Simulation summary

- Fe5 Ni3 Pt2 (space group R-3m): DFT (PBE) formation energy per atom 0.00 eV atom⁻¹
- Ru2SbS (space group Pmm2): DFT (PBEsol) (remark: doubtful: it includes the strain energy of another functional's geometry) formation energy per atom -0.02 eV atom⁻¹
- Hf1 O9 Pb3 Ti2 (space group Cmmm): DFT (PBEsol) formation energy per atom -2.44 eV atom⁻¹
- Br1 Sb1 Se1 (space group Pnma): PBE+D3(BJ) formation energy per atom -0.55 eV atom⁻¹
- Mg2ScNbO6 (space group Pmm2): DFT (PBEsol) formation energy per atom -2.70 eV atom⁻¹
- Be1 Hg3 S6 Zn2 (space group Cm): PET-MAD-S 1.6+D3(BJ) (machine-learned potential) formation energy per atom -0.63 eV atom⁻¹
- InAlN2 (space group P3m1): PET-MAD-S 1.6 (machine-learned potential) formation energy per atom -0.77 eV atom⁻¹
- C3 Ge2 Si4 Sn1 (space group P3m1): DFT (PBE) (remark: doubtful: it includes the strain energy of another functional's geometry) formation energy per atom 0.08 eV atom⁻¹
- GeBiGaS4 (space group I-4m2): PET-OMat-S (machine-learned potential) formation energy per atom -0.20 eV atom⁻¹
- Li4 O1 S1 (space group P-43m): PBEsol+D3(BJ) formation energy per atom -1.41 eV atom⁻¹
- Bi3 Hg1 (space group Pm-3m): MACE-MPA-0 (machine-learned potential) formation energy per atom 0.10 eV atom⁻¹
- Ir1 O8 Ru1 W2 (space group Cmm2): DFT (PBEsol) formation energy per atom -1.53 eV atom⁻¹
- Pb3Hg3S3TeSe2 (space group P31m): AM05 formation energy per atom -0.31 eV atom⁻¹
- N4 Nb2 Ta1 Ti1 (space group P3m1): DFT (PBEsol) formation energy per atom -1.44 eV atom⁻¹
- NiSiF6 (space group P4/mmm): DFT-LDA formation energy per atom -2.47 eV atom⁻¹
- Be2 Hg1 S1 Te2 (space group P3m1): DFT (PBE) formation energy per atom -0.26 eV atom⁻¹
- Ba3 Pb2 S2 Sr3 (space group P-4m2): PET-OMat-S (machine-learned potential) formation energy per atom -1.02 eV atom⁻¹
- BaSnHf2O6 (space group P4/mmm): DFT-LDA (remark: doubtful: it includes the strain energy of another functional's geometry) formation energy per atom -3.19 eV atom⁻¹
- Lu1 Pt1 Sn2 (space group P4/mmm): PET-OMat-S (machine-learned potential) formation energy per atom -0.60 eV atom⁻¹
- As1 Hf3 V6 W4 (space group P63/mmc): DFT (PBE) formation energy per atom 0.04 eV atom⁻¹
- CdCl2 (space group P-3m1): PBE+D3(BJ) formation energy per atom -1.21 eV atom⁻¹; vs measured: CdCl2 (R-3m): formation enthalpy -391 kJ/mol (298 K, thermochemical tables)
- Si4 Ti3 V1 (space group Pm): DFT (PBE) formation energy per atom -0.67 eV atom⁻¹
- Al6 Ga1 N8 Sc1 (space group C2/m): DFT (PBEsol) formation energy per atom -1.28 eV atom⁻¹
- Br1 Hg1 (space group P63mc): rev-vdW-DF2 formation energy per atom -0.23 eV atom⁻¹; vs measured: Hg2Br2 (I4/mmm): formation enthalpy -205 kJ/mol (calorimetry)